Calculated properties

LaHO2 in P21/m
functional: DFT (PBEsol)
crystal density: 5.459 g/cm^3
⟨dNN⟩: 1.680 Å
lattice constant a: 4.407 Å
unit-cell parameter b: 3.900 Å
c-axis lattice parameter: 6.368 Å
β (conventional cell): 107.2 °
experimental value: density = 5360 kg/m³ (monoclinic)

lithium calcium hydride (LiCaH₃) in Pm-3m
functional: SCAN
average volume per atom: 9.4 Å³ per atom

intermetallic InAg₆Al in P4/mmm
functional: HSE06 hybrid DFT
near-Fermi-level density of states (DOS, window half-width ≈ 0.2 eV): 0.218 states/eV per atom

titanium ruthenium silicide (TiRuSi) in Pnma, under biaxial strain of -4.5% in the (001) plane
functional: DFT-LDA
near-Fermi-level density of states (DOS, window half-width ≈ 0.4 eV): 0.562 states/eV per atom

B₂AsBi in R3m, +1% [11-20] uniaxial strain
functional: HSE06 hybrid DFT
calculated minimum vertical band gap: 0.739 eV

cesium iron fluoride (Cs₂FeF₆) in P-3m1, ferromagnetic (0001) sheets with alternating magnetization
functional: r2SCAN meta-GGA
highest spin moment of any atom: 3.732 μB

Ag₃NbSe₂Te₂ in Fmm2, with the lattice vectors of K₃NbSe₂Te₂
functional: r2SCAN meta-GGA
remark: doubtful
me*: 0.98 m_0

tungsten tin selenide (WSn₂Se₆) in P-6m2
functional: rev-vdW-DF2
near-Fermi-level density of states (DOS, window half-width ≈ 0.2 eV): 0.350 states/eV per atom

KHI₂ in R-3m
functional: r²SCAN+D3(BJ)
average volume per atom: 43.9 Å³ per atom

Zn₆Se₅Te in P-3m1
functional: r2SCAN meta-GGA
crystal density: 6.470 g/cm^3
⟨dNN⟩: 2.649 Å
lattice constant a: 3.793 Å
c-axis lattice parameter: 18.85 Å
mean Zn-site bond distance (CN = 6): 2.697 Å

zinc magnesium selenide (ZnMgSe₂) in Pmc2₁
functional: DFT (PBEsol)
static dielectric constant κ: 8.6

barium mercury arsenide (Ba₂HgAs₂) in Cmc2₁
functional: PET-OMat-S (machine-learned potential)
average volume per atom: 33.7 Å³ per atom

Al5WCo4 in P4/mmm
functional: vdW-DF3-opt1
near-Fermi-level density of states (DOS, window half-width ≈ 0.2 eV): 0.517 states/eV per atom

intermetallic La₄CoBi₂ in I4/mmm
functional: HSE06 hybrid DFT
average volume per atom: 31.9 Å³ per atom

magnesium cadmium mercury telluride (MgCd₂Hg₂Te₅) in I-4m2, +1% [001] uniaxial strain
functional: DFT-LDA
remark: doubtful: the gap is so narrow that the bands may be crossed or inverted
calculated minimum vertical band gap: 0.076 eV

intermetallic RhSn₂ in Pnma
functional: MACE-MPA-0 (machine-learned potential)
average volume per atom: 20.5 Å³ per atom
experimental value: RhSn2 (I4/mcm): volume = 19.37 Å³/atom (diffraction)

yttrium silver antimonide (YAg₂Sb) in P6₃/mmc, with the lattice vectors of YPd₂Sb
functional: HSE06 hybrid DFT
calculated electronic band gap: 0.00 eV

Mg2Cu2PAs in P-6m2
functional: PET-MAD-S 1.6 (machine-learned potential)
lowest ω_opt(Γ) (< 0 if imaginary): -44.78 1/cm

magnesium lead tin sulfide (MgPbSnS₃) in P3m1
functional: DFT (PBEsol)
elastic tensor component C44: 45.60 GPa
isotropic Poisson ratio (VRH): 0.286
polycrystalline longitudinal elastic wave velocity vl: 4.441 km/s
vt (polycrystal): 2.429 km/s
elastic Debye temperature θD: 286.2 K

cadmium iron oxide (CdFe₂O₄) in Imma
functional: HSE06 hybrid DFT
calculated minimum vertical band gap: 2.592 eV
polycrystalline shear modulus in the Voigt-Reuss-Hill approximation: 66.11 GPa
Hill-averaged Young's modulus: 176.4 GPa
highest spin moment of any atom: 4.123 μB
isotropic Poisson ratio (VRH): 0.334
polycrystalline longitudinal elastic wave velocity vl: 6.726 km/s
experimental value: CdFe2O4 (alloy, Fd-3m): smallest direct gap = 2.1 eV (film, 130 nm, optical absorption)

CuCNTe in P6₃mc
functional: SCAN+rVV10
optical transition energy (median): 4.758 eV

copper manganese indium telluride (CuMn₂InTe₄) in I-42m
functional: MS-PBEl
remark: doubtful: it includes the strain energy of another functional's geometry
formation energy: -0.33 eV atom⁻¹

MnP-type ZrTe, shear strain of +1.5% between the [010] and [001] directions
functional: DFT (PBEsol)
near-Fermi-level density of states (DOS, window half-width ≈ 0.2 eV): 0.409 states/eV per atom
strain energy: 0.823 meV atom⁻¹
τ_shear: 0.736 GPa

indium aluminum oxide (InAlO₃) in R3c
functional: r2SCAN meta-GGA
elastic tensor component C33: 266.5 GPa
elastic tensor component C44: 100.1 GPa
isotropic Poisson ratio (VRH): 0.259
polycrystalline longitudinal elastic wave velocity vl: 7.370 km/s
vt (polycrystal): 4.204 km/s
elastic Debye temperature θD: 641.8 K